Task: estimate the hybrid DFT (HSE06) result for AsGaNa [C2/m] (at a pressure of 6 GPa).
Answer: cell volume per atom 20.6 Å3/atom

Task: estimate the DFT (r2SCAN) result for Co2La2O3S2 [I4/mmm] (remark: not the ground state).
Answer: cell volume per atom 15.8 Å3/atom

Q: What does DFT-PBEsol give for Rb3La3S3Te2Se [Cm]?
A: The cell volume per atom is 33.3 Å3/atom.

Task: estimate the DFT (r2SCAN) result for IrW [I4_1/amd].
Answer: cell volume per atom 15.0 Å3/atom
When IrW (Pmma) is measured, the volume is 14.78 Å³/atom (diffraction).